DFT results

VNbO4 [I-4m2] (+1% biaxial strain in the (100) plane) was studied in DFT (LDA), where its electronic density of states near the Fermi level (within about 0.2 eV) equals 0.619 states/eV per atom, its spin polarization P close to the Fermi level equals 89.01 % and its largest atomic spin magnetic moment equals 1.538 Bohr magnetons. Within DFT (PBEsol), ThRu2Ge2 [I4/mmm] (+1.6% axial strain in the [110] direction) is found to have an electronic density of states near the Fermi level (within about 0.2 eV) of 0.479 states/eV per atom, an energy difference ΔE with respect to the unstrained lattice of 3.432 meV/atom and a stress along the uniaxial loading direction (positive for tension) of 3.877 GPa. Pb2NbSnO6 [I4/m] was studied in DFT (PBEsol), where its electronic density of states near the Fermi level (within about 0.2 eV) equals 0.345 states/eV per atom. Mg3Sb2P4 [P-43m] was studied in DFT (PBE), where its electronic density of states near the Fermi level (within about 0.2 eV) equals 0.210 states/eV per atom. AgCu2Ga [F-43m] was studied in DFT (PBEsol), where its electronic density of states near the Fermi level (within about 0.2 eV) equals 0.268 states/eV per atom and its average Fermi velocity equals 12.07 10⁵ m/s. Within DFT (PBE), Zr2NCl [P-6m2] is found to have an electronic density of states near the Fermi level (within about 0.2 eV) of 0.370 states/eV per atom and an average Fermi velocity of 3.965 10⁵ m/s. Mo (+1.5% (001) biaxial strain, out-of-plane dimension fixed) was studied in DFT (PBE), where its electronic density of states near the Fermi level (within about 0.2 eV) equals 0.637 states/eV per atom, its average Fermi velocity equals 7.613 10⁵ m/s and its half-trace of the in-plane stress tensor (compression negative) equals 8.722 GPa. Fe2Ni [P-3m1] was studied in DFT (LDA), where its electronic density of states near the Fermi level (within about 0.2 eV) equals 1.649 states/eV per atom, its average Fermi velocity equals 2.694 10⁵ m/s and its largest atomic spin magnetic moment equals 0.000 Bohr magnetons. Within DFT (PBE), HfZrNbN3 [P3m1] is found to have an electronic density of states near the Fermi level (within about 0.2 eV) of 0.368 states/eV per atom. BaZrTe3 [P63/mmc] was studied in DFT (PBEsol), where its electronic density of states near the Fermi level (within about 0.2 eV) equals 0.397 states/eV per atom. Within DFT (LDA), Ba2VRuO6 [P4/mmm] (shear strain of +3.6% between the [100] and [001] directions) is found to have an electronic density of states near the Fermi level (within about 0.2 eV) of 0.471 states/eV per atom and a largest atomic spin magnetic moment of 0.676 Bohr magnetons. WSnO4 [P4/mmm] was studied in DFT (PBEsol), where its electronic density of states near the Fermi level (within about 0.2 eV) equals 0.642 states/eV per atom. Within DFT (LDA), WMo2 [P-3m1] is found to have an electronic density of states near the Fermi level (within about 0.2 eV) of 0.560 states/eV per atom and an average Fermi velocity of 7.817 10⁵ m/s. ordered W0.5Mo0.5GeSi [P4/mmm] was studied in DFT (LDA), where its electronic density of states near the Fermi level (within about 0.2 eV) equals 0.155 states/eV per atom. LiMnAs [P4/nmm] was studied in DFT (r2SCAN), where its electronic density of states near the Fermi level (within about 0.2 eV) equals 0.498 states/eV per atom, its spin polarization P close to the Fermi level equals -23.77 % and its largest atomic spin magnetic moment equals 2.403 Bohr magnetons. As measured, LiMnAs (tetragonal, antiferromagnetic, P4/nmm) has an ordered moment of 3.72 μB (for Mn, 1.6 K, neutron powder diffraction). SrHfP2 [R-3m] (P = 1.5 GPa) was studied in DFT (PBEsol), where its electronic density of states near the Fermi level (within about 0.2 eV) equals 0.156 states/eV per atom and its average Fermi velocity equals 6.097 10⁵ m/s.